| crystal | space group | functional | computed bandgap [eV] | measured |
|---|---|---|---|---|
| SnO (tin monoxide) | #63 | HSE | 2.00 | SnO (P4/nmm): band gap = 0.7 eV |
| LiCaAs | Pnma | HSE | 1.81 | - |
| PbO | Ibam | HSE | 2.88 | PbO (tetragonal alpha-PbO, P4/nmm): band gap = 1.9 eV (optical measurement) |
| lead nickel fluoride (PbNiF₈) | #2 | HSE | 3.69 | - |
| Te₂SeO₇ | #31 | G0W0 with spin-orbit coupling | 5.17 | - |
| Mg₆RhCd₂ intermetallic | #189 | GGA-PBEsol | 0.00 | - |
| KCd(NO₂)₃ | #146 | GW (G₀W₀@r2SCAN) | 5.64 | - |
| PbLaAlTiO₆ | #146 | r²SCAN | 2.84 | - |
| Na2WO4 | Fddd | HSE | 5.92 | - |
| cesium sodium yttrium hydride (Cs₂NaYH₆) | #225 | DD-r2SCANH with spin-orbit coupling | 5.32 | - |
| rubidium hafnium chloride (Rb₅Hf₂Cl₁₃) | #12 | HSE | 4.43 | - |
| BiBr₃ (bismuth bromide) | #63 | HSE | 2.91 | - |
| potassium calcium zinc telluride (K₄CaZnTe₄) | #23 | r²SCAN | 2.65 | - |
| calcium indium nitride (Ca₃In₂N₄) | #15 | G0W0 with spin-orbit coupling | 2.01 | - |
| K₄S₃Cl₂ | #36 | DD-r2SCANH | 4.02 | - |
| CaYCdIn intermetallic | #216 | GGA-PBEsol | 0.00 | - |
| Cs₂GeO₃ (cesium metagermanate) | #12 | r2SCAN+rVV10 | 4.19 | - |
| sodium strontium lead oxide (Na₂Sr₂PbO₅) | #12 | HSE | 2.55 | - |
| KTl3F4 | P4mm | G0W0 with spin-orbit coupling | 4.59 | - |
| Li2CuAs | F-43m | r²SCAN | 0.94 | - |
| Al₂Te₃ (aluminum telluride) | #44 | r²SCAN | 1.43 | Al2Te3 (phase not stated): band gap = 2.5 eV |
| Li₂(BH₄)Cl | #88 | HSE | 7.50 | - |
| NaZn4SbTe3 | P63mc | r²SCAN | 1.32 | - |
| Ba2SrI6 | I4/mmm | HSE | 4.24 | - |